{"formula": "Ti2WOs3", "sg": "P-3m1", "xc": "r2SCAN", "V/N [Å3/atom]": 15}
{"formula": "Ti₁₆Os₁₆Ir₁₆Ga₁₅Ge", "sg": "#8", "xc": "r2SCAN", "V/N [Å3/atom]": 14}
{"formula": "nickel zirconium telluride (NiZrTe)", "sg": "#129", "xc": "r2SCAN", "V/N [Å3/atom]": 22}
{"formula": "Ca12Be17O29", "sg": "F-43m", "xc": "r2SCAN", "V/N [Å3/atom]": 12, "measured": "volume = 11.89 Å³/atom (diffraction)"}
{"formula": "Nb₂Pt₃ intermetallic", "sg": "#139", "xc": "r2SCAN", "V/N [Å3/atom]": 16}
{"formula": "Sr₂Nb₂O₅N", "sg": "#125", "xc": "r2SCAN", "V/N [Å3/atom]": 13}
{"formula": "cesium carbide (CsC₄)", "sg": "#166", "xc": "r²SCAN+rVV10", "V/N [Å3/atom]": 23}
{"formula": "CaMg₃Be₄Si₈P₁₆", "sg": "#1", "xc": "LAK", "V/N [Å3/atom]": 19}
{"formula": "As₆S₅", "sg": "#1", "xc": "r²SCAN+rVV10", "V/N [Å3/atom]": 26}
{"formula": "tetragonal thulium pyrogermanate", "xc": "r2SCAN", "V/N [Å3/atom]": 13, "measured": "volume = 12.78 Å³/atom (diffraction)"}
{"formula": "YBiO4", "sg": "P2/c", "xc": "r2SCAN", "V/N [Å3/atom]": 13}
{"formula": "VO₂Br", "sg": "#11", "xc": "r²SCAN+rVV10", "V/N [Å3/atom]": 18}
{"formula": "CsRbLiGaAs2", "sg": "Pbcm", "xc": "HSE06+D3", "V/N [Å3/atom]": 26}
{"formula": "Zr3TiN4", "sg": "R-3m", "xc": "r2SCAN", "V/N [Å3/atom]": 11}
{"formula": "Al4B6O15", "sg": "R3", "xc": "r²SCAN+rVV10", "V/N [Å3/atom]": 10}
{"formula": "PrTi₂Al₂₀ intermetallic", "sg": "#227", "xc": "r2SCAN", "V/N [Å3/atom]": 17, "measured": "volume = 17.35 Å³/atom (298 K, diffraction)"}
{"formula": "aluminum molybdenum oxide (Al₃MoO₆)", "sg": "#146", "xc": "r²SCAN+U", "V/N [Å3/atom]": 9}
{"formula": "cesium tantalum ruthenium sulfide (CsTa₈Ru₄S₂)", "sg": "#63", "xc": "r²SCAN+rVV10", "V/N [Å3/atom]": 20}
{"formula": "KTl₂In₃Te₂Se₄", "sg": "#140", "xc": "r²SCAN+rVV10", "V/N [Å3/atom]": 30}
{"formula": "LiCa₃GaAs₂S₂", "sg": "#10", "xc": "r2SCAN", "V/N [Å3/atom]": 22}
{"formula": "LiBa₂Mg₂Al₅N₈", "sg": "#2", "xc": "HSE06", "V/N [Å3/atom]": 12}
{"formula": "SrPbCdF6", "sg": "P-3m1", "xc": "r²SCAN+rVV10", "V/N [Å3/atom]": 15}
{"formula": "BaTmCuS3", "sg": "Cmcm", "xc": "r2SCAN", "V/N [Å3/atom]": 23}
{"formula": "potassium molybdate (K₂MoO₄)", "sg": "#12", "xc": "r²SCAN+rVV10", "V/N [Å3/atom]": 18, "measured": "volume = 18.21 Å³/atom (diffraction)"}
{"formula": "titanium nitride (Ti₂₉N₃₀)", "sg": "#156", "xc": "r2SCAN", "V/N [Å3/atom]": 9}
{"formula": "potassium vanadium nitride (KVN₂)", "sg": "#64", "xc": "r²SCAN+rVV10", "V/N [Å3/atom]": 17}
{"formula": "RhPt₄ intermetallic", "sg": "#87", "xc": "r2SCAN", "V/N [Å3/atom]": 15}
{"formula": "ZnB₆N₆", "sg": "#157", "xc": "r2SCAN", "V/N [Å3/atom]": 15}
{"formula": "K₄Zn₄H₆Te₃", "sg": "#36", "xc": "r²SCAN+rVV10", "V/N [Å3/atom]": 22}
{"formula": "sodium bismuth sulfide (NaBiS₂)", "sg": "#166", "xc": "r²SCAN+rVV10", "V/N [Å3/atom]": 23}
{"formula": "tantalum gallium boride (TaGaB)", "sg": "#63", "xc": "r2SCAN", "V/N [Å3/atom]": 13}
{"formula": "cesium aluminum sulfide (CsAlS₂)", "sg": "#15", "xc": "r2SCAN", "V/N [Å3/atom]": 31}